At the revPBE+D3(BJ) level, the point defect Cd_In in InAlN2 (P3m1) (+1.5% biaxial strain in the (0001) plane (indexed on the ordered cell), 1 in 9) (remark: doubtful: the moment doesn't fit the electron count, so bands are partly filled on this k-mesh) shows a net spin moment of the cell of 0.869 μB and a largest spin moment on one atom of 0.201 μB. According to PBEsol, the (11-20) surface of w-BN (P63mc) (3.8 Å film) (remark: doubtful: it includes the strain energy of another functional's geometry) has a surface energy of 2.82 J/m2. According to PBE, Na2TaNbO6(11-20) surface (R-3) (t_film = 11.1 Å) has a mean distance to the nearest neighbour of 1.972 Å, a distance between the film's outermost nuclei of 10.46 Å and a shortest distance between two atoms of 1.780 Å. According to rev-vdW-DF2, Ni2SSe (P4mm) has a volume of 17.0 Å³/atom. According to r²SCAN, NaLaHfZrO6 (Cm) has a volume of 13.4 Å³/atom. At the PBE level, a neutral Sb vacancy in a sheet of BiSbSeTe2 (20-atom cell) (remark: doubtful: the cell, or its vacuum, may be too small for this result) shows a height between the outermost atoms of 7.540 Å, a mean outward shift of the defect site's first shell of neighbours of 0.289 Å and a largest shift of a host atom of 0.870 Å. At the PBE level, the point defect S_N in TiTaCN (R3m) (1 of 7 replaced) (remark: doubtful: it includes the strain energy of another functional's geometry) shows a substitution energy of 2.40 eV. According to PBE, InCu3O2(100) surface (P2) (t_film = 9.1 Å) has a surface energy of 0.38 J/m2. According to PBE, Co2AlSi2(0001) surface (P-3m1) (t_film = 4.6 Å) has a work function of 5.10 eV. Experiment gives bulk Cd4HgTe5 (alloy, F-43m) a band gap of 1.05 eV (300 K, optical transmission). According to PW91, Cd4HgTe5(11-20) surface (R3m) (t_film = 4.6 Å) has a calculated band gap of 2.12 eV. At the r²SCAN level, Zn substituting for B in zinc-blende BP (substituted fraction x = 1/27) (remark: doubtful) shows a net spin moment of the cell of 0.411 μB and a largest spin moment on one atom of 0.040 μB. At the PBE level, MgPb4SnS6 (P2/m) shows a mean distance from S to its 6 nearest neighbours of 2.937 Å.